First-principles data

GGA-PBE run on RbI (space group I4/mcm) finished: cell volume per atom = 73 Å3/atom; vs lab value: RbI (Fm-3m): volume = 49.47 Å³/atom (diffraction)
r²SCAN run on Ba1 H6 Y2 (space group No. 139) finished: largest atom-resolved magnetic moment = 0.03 μ_B, magnetic polarization J = 0.03 T, Fermi-level spin polarization magnitude = 14 %
r2SCAN+U run on Fe3 O12 Sm4 Ti1 (space group No. 2) finished: formation energy from the elements = -3.1 eV/atom
r2SCAN+rVV10 run on C1 Mg1 O3 (space group No. 194) finished: modulus of elasticity in shear = 28.5 GPa, modulus of elasticity = 79 GPa; vs lab value: C1 Mg1 O3 (R-3c): shear modulus = 68 GPa (Voigt-Reuss-Hill average of ultrasonic constants); C1 Mg1 O3 (magnesite, R-3c): Young's modulus = 169.7 GPa
HSE run on Rb2CuAuBr6 (space group I4/mmm) finished: calculated direct band gap = 0.77 eV
r²SCAN run on B2 Ce3 N3 Ni2 (space group No. 139), without spin polarization finished: cell volume per atom = 13 Å3/atom; vs lab value: B2 Ce3 N3 Ni2 (I4/mmm): volume = 13.01 Å³/atom (diffraction)
r²SCAN run on Cd2 Ga4 Ge2 Sr3 Zn4 (space group No. 139) finished: cell volume per atom = 21 Å3/atom
r2SCAN+U+rVV10 run on Br3 Cl1 Mn2 (space group No. 4) finished: net spin moment = 0.0 μ_B/atom
r2SCAN+U, with Eu²⁺ and U = 5 eV run on Eu1 O4 Sr3 (space group No. 12) finished: energy position of the first unoccupied 4f state from r²SCAN+U = 12.7 eV, position of the highest occupied 4f level (r2SCAN+U) = 2.2 eV
the Hubbard-I limit (on PBEsol, with multiplets scaled to measurement) run on NaEuO2 (space group R-3m) finished: charge transfer energy Δ_CT from the occupied bands to the 4f shell = 3.3 eV, valency of the lanthanide ion within Hubbard-I = 3
r2SCAN+rVV10 run on alpha-NaFeO2-type SrHfN2 finished: calculated band gap E_g = 0.6 eV
r²SCAN run on Cd2 Mg3 Pd2 Sc5 (space group No. 216) finished: cell volume per atom = 22 Å3/atom
GGA-PBE run on Gd5 Mn2 O12 (space group No. 12) finished: FM stabilisation energy against the most favourable competing order = -3 meV per magnetic atom
r2SCAN+U+rVV10 run on Cl6 Mn1 Ni1 (space group No. 148) finished: cell volume per atom = 20 Å3/atom
GGA-PBE run on B2 Cu2 S3 Se1 (space group No. 31) finished: calculated band gap E_g = 1.0 eV
r²SCAN run on Li2Hg3 (space group I213) finished: cell volume per atom = 21 Å3/atom
r²SCAN run on Be1 Ge1 Sc2 Si1 (space group No. 65) finished: net spin moment = 0.0 μ_B/atom
HSE run on Ca1 Cd1 P8 (space group No. 1) finished: calculated direct band gap = 1.44 eV
r²SCAN run on Cr1 K1 O2 (space group No. 160) finished: largest atom-resolved magnetic moment = 2.44 μ_B, magnetic polarization J = 0.00 T, FM stabilisation energy against the most favourable competing order = -15 meV per magnetic atom
HSE run on Li3 Na1 O8 S2 (space group No. 147) finished: calculated band gap E_g = 7.9 eV
GGA-PBEsol run on Ag1 Cl3 H1 (space group No. 62) finished: cell volume per atom = 21 Å3/atom
r2SCAN+rVV10 run on Tl2AgCoF6 (space group Fm-3m) finished: formation energy from the elements = -2.0 eV/atom
r²SCAN run on Cl3 Rb1 Sn1 (space group No. 186), without spin polarization finished: formation energy from the elements = -1.6 eV/atom
r2SCAN with spin-orbit coupling run on Au1 Cs2 Pt1 Rb1 (space group No. 156) finished: r2SCAN spin splitting at the valence band maximum = 5 meV, α_R (VBM, r2SCAN) = 0.03 eV Å, spin splitting at the bottom of the conduction band with the r2SCAN meta-GGA = 4 meV, Rashba parameter at the conduction band minimum (r2SCAN) = 0.17 eV Å, uniaxial spin fraction at the CB edge (r2SCAN) = 52 %
HSE run on C1 O8 Rb3 V1 (space group No. 8) finished: calculated band gap E_g = 4.1 eV
r2SCAN+U run on CuFeF5 (space group C2/m) finished: net spin moment = 0.0 μ_B/atom
r2SCAN+U+rVV10 run on Co1 O4 Re1 (space group No. 65) finished: crystal density = 8.01 g/cc, energy above the lowest-energy combination of other phases = 6 meV/atom
r²SCAN run on Ga4 Mg1 Mn6 Sn2 (space group No. 191) finished: crystal density = 6.70 g/cc, E_coh per atom = 3.13 eV/atom, density of states at the Fermi energy = 0.407 per eV per atom
r²SCAN run on Au1 Eu1 Sb1 (space group No. 194) finished: net spin moment = 2.3 μ_B/atom; vs lab value: saturation moment per atom = 2.28 μB (single crystal, in a saturating field, along c, Isothermal magnetization at 2 K)
r2SCAN+U run on K2Cr3SbO8 (space group P21/c) finished: formation energy from the elements = -2.2 eV/atom
r2SCAN+D4 run on Ag1 Au1 F8 (space group No. 2) finished: crystal density = 5.48 g/cc, energy above the lowest-energy combination of other phases = 25 meV/atom
r²SCAN run on Ba3Zn2S5 (space group P21/m) finished: formation energy from the elements = -1.8 eV/atom